Formula; Space group; System; Theory; Remark; Result; experiment
Ag2Rh3Zn; P4/mmm; -; PBEsol; without LO-TO splitting; highest phonon wavenumber at q = 0 (without LO–TO splitting) 246 1/cm; -
Sr3Ca2Bi2O2; P-4m2; -; r²SCAN; -; "a-axis lattice constant 4.959 angstrom; cell length c 9.902 angstrom; density 5.408 g/cm3; mean nearest-neighbor separation 2.675 angstrom"; -
MgS; F-43m; -; LAK; -; calculated E_g 4.58 eV; -
TaNTe; R-3m; -; r2SCAN+D3(BJ); -; V/N 18.6 A^3/atom; -
MgZn2O3; Imm2; -; SevenNet-l3i5 (machine-learned potential); -; enthalpy of formation -1.83 eV atom⁻¹; -
LaCuSb2; P4/nmm; -; PBEsol; without LO-TO splitting; highest phonon wavenumber at q = 0 (without LO–TO splitting) 179 1/cm; -
V4RhAu3; I4/mmm; -; HSE06; doubtful: a missing or small moment may come from starting with too little spin, or none; enthalpy of formation -0.06 eV atom⁻¹; -
Zr6ZnAg; Pm-3; -; PBEsol; -; "minimum optical phonon frequency ω_min at the Γ point (imaginary modes negative) 99.88 1/cm; λ 0.921; mean free path l_e of conduction electrons at 300 K 2.275 nm"; -
CaNi4O8; R-3m; +0.5% isotropic strain within the (0001) plane; HSE06; -; maximum spin magnetic moment on a single atom 1.699 μ_B; -
V2Te; P4/nmm; -; r2SCAN+D3(BJ); -; enthalpy of formation -0.18 eV atom⁻¹; -
ZrSn2S3Se3; P3m1; +1% biaxial strain in the (0001) plane, other dimensions held; HSE06+D3(BJ); without LO-TO splitting; highest phonon wavenumber at q = 0 (without LO–TO splitting) 340 1/cm; -
Sn5GeSi3C3; Cm; -; r²SCAN; -; "a-axis lattice constant 6.672 angstrom; length of lattice vector b 11.55 angstrom; cell length c 6.770 angstrom; density 5.297 g/cm3; mean nearest-neighbor separation 2.228 angstrom; ∠(a, c) of the conventional cell 109.1 degrees"; -
Pd4Se7S; P3m1; -; r2SCAN+D3(BJ); -; "density 7.189 g/cm3; mean nearest-neighbor separation 2.477 angstrom; a-axis lattice constant 7.448 angstrom; cell length c 4.858 angstrom; average bond length from Se to its 3 closest atoms 2.519 angstrom; average bond length from S to its 3 closest atoms 2.412 angstrom"; -
Zr2SnS2Se4; P3m1; -; GW (G0W0@HSE06); -; calculated E_g 1.20 eV; -
In3As2; R-3m; -; r2SCAN+D3(BJ); -; calculated E_g 0.00 eV; -
AlZr6Sn; P-6m2; lattice fixed to that of MgZr6Sn; PBEsol; -; electron-phonon resistivity at 300 K 80.4 uOhm cm; -
In2S3; R-3c; -3% biaxial strain in the (11-20) plane, other dimensions held; PBEsol; -; "energy relative to the unstrained structure 23.15 meV atom⁻¹; mean biaxial stress (tension positive) -6.029 GPa"; -
LaYAg2; Amm2; -; GAM; doubtful: it relaxed to a cell whose proportions differ from the given one's by over 8%; V/N 28.5 A^3/atom; -
MgZnO2; Cmmm; -; WC; -; calculated min. direct gap 2.019 eV; MgZnO2 (alloy, P63mc): band gap 4.5 eV (film)
GaMoO4F; P4/nmm; -; r2SCAN+D3(BJ)-ATM; -; m_e* 1.51 mₑ; -
Ta7Mo; Cmmm; -; r²SCAN; without LO-TO splitting; highest phonon wavenumber at q = 0 (without LO–TO splitting) 199 1/cm; -
MgZr6Sn; P-6m2; -; r²SCAN; -; calculated E_g 0.00 eV; -
Mg6TiO8; Fm-3m; -; PBEsol; -; enthalpy of formation -2.88 eV atom⁻¹; -
Pd2NiSn; Fm-3m; lattice fixed to that of Pd2AgSn; LDA; -; "electronic density of states near the Fermi level (within about 0.2 eV) 0.684 states/eV per atom; ⟨v_F⟩ 5.181 10⁵ m/s; maximum spin magnetic moment on a single atom 0.000 μ_B"; -
ZnPb3Te4; R3m; -; HSE12s; -; calculated E_g 0.95 eV; -
2H-YCuO2; P63/mmc; under 5 GPa pressure; r²SCAN; -; V/N 14.8 A^3/atom; -
ordered La2Si1.5Ge0.5O7; Pm; -; r²SCAN; -; ⟨d⟩ from the La site to its 7 NNs 2.507 angstrom; -
NaCuC2; P4/mmm; +2% biaxial strain parallel to (110), zero out-of-plane strain; r2SCAN+D4; without LO-TO splitting; highest phonon wavenumber at q = 0 (without LO–TO splitting) 1946 1/cm; -
GeTiO4; P21/c; -; PBEsol0+SOC; -; calculated E_g 3.92 eV; -
SiC; Imm2; under 5 GPa pressure; r²SCAN; -; V/N 10.6 A^3/atom; SiC (R3m) at ambient pressure: volume 10.36 Å³/atom (diffraction)
IrCu7; P4/mmm; -; PBEsol; -; V/N 11.7 A^3/atom; -
wurtzite AlN; P63mc; +1.12% shear strain between [0001] and [11-20]; r²SCAN; -; static ε_r 8.2; unstrained AlN (wurtzite, P63mc): static permittivity 9.14 (300 K, reflectivity)